formula	symmetry	case	measured	theory	result
trigonal WSnPtS6	P3m1	-	-	GGA-PBE	density of states within about 0.2 eV of the Fermi level 0.160 states/eV per atom
orthorhombic Mg3SeTe2	Imm2	+1.5% uniaxial strain along [100]	-	GGA-PBEsol	volume 30.9 Å³ per atom
orthorhombic ordered Mg0.5Zn0.5O	Pmc21	-	Mg0.5Zn0.5O (alloy, P63mc): band gap 4.5 eV (film)	GGA-PBEsol	calculated band gap 2.02 eV
rhombohedral ordered Cd0.6Hg0.4Te	R3m	-2% biaxial strain in the (100) plane	-	Stillinger-Weber (force field)	volume 33.1 Å³ per atom
hexagonal SnNbS2	P63/mmc	at 4.5 GPa	SnNbS2 (P63/mmc) at ambient pressure: volume 20.78 Å³/atom (diffraction)	PET-OMAD-S (machine-learned potential)	volume 19.3 Å³ per atom
tetragonal ZrGeO4	P-4m2	-	-	PW91	calculated smallest direct gap 0.932 eV
rhombohedral AlIn2ScO6	R3	+2% uniaxial strain along [0001]	-	RPBE	calculated band gap 2.76 eV
cubic GaAuScHf	F-43m	-	-	PET-OMat-S (machine-learned potential)	lowest optical phonon at the zone centre (negative if imaginary) 53.31 cm⁻¹